{"formula": "SnBiGaSe4", "case": "sheet, on the lattice of SnBiSbSe4", "xc": "HSE03", "calculated minimum direct energy gap [eV]": 0.723}
{"formula": "ordered Mg₀.₅Zn₀.₅O", "sg": "R3̄m, #166", "case": "under uniaxial strain of +2.4% in the [0001] direction", "xc": "PBEsol", "CBM effective mass [m₀]": 0.25}
{"formula": "PtZrSSe₃", "sg": "Pm, #6", "xc": "rev-vdW-DF2", "crystal density [g/cm^3]": 6.911, "⟨dNN⟩ [Å]": 2.524, "unit cell dimension a [Å]": 6.077, "lattice parameter b [Å]": 3.719, "unit-cell edge length c [Å]": 11.84, "angle β between the conventional lattice vectors a and c [deg]": 94.01}
{"formula": "La3NbO7", "sg": "Cmcm", "xc": "LDA (VWN)", "calculated minimum direct energy gap [eV]": 3.077}
{"formula": "B1 NbC", "expt.": "volume 11.16 Å³/atom (diffraction)", "xc": "WC", "cell volume per atom [A^3/atom]": 11.0}
{"formula": "Pt₉FeMn₂", "sg": "P4/mmm, #123", "xc": "SevenNet-0 (machine-learned potential)", "softest optical mode frequency at q = 0 (negative if unstable) [cm⁻¹]": 44.83}
{"formula": "SnZrSr₂O₆", "sg": "I4/m, #87", "case": "biaxially strained by +0.75% in the (001) plane", "xc": "PBE0@PBE", "calculated minimum direct energy gap [eV]": 6.713}
{"formula": "TaWSe4", "sg": "Cmmm", "xc": "MACE-MPA-0 (machine-learned potential)", "cell volume per atom [A^3/atom]": 22.6}